Q: What does r²SCAN+SOC give for ZrSi2 (space group Cmcm)?
A: The volume per atom is 16.7 Å³ per atom.
Measurements on ZrSi2 (Cmcm) find a volume of 16.79 Å³/atom (diffraction).

Task: estimate the DD-PBE0 result for K2TlVSe4 (space group I-42m).
Answer: calculated direct gap Eg,dir 2.463 eV

Task: estimate the rMS-RPBEl result for Ga3Al3P4As2 (space group P3m1).
Answer: calculated bandgap 1.73 eV

Task: estimate the MS0 result for CeNiO3 (space group R-3c).
Answer: total magnetic moment per atom 0.11 μB/atom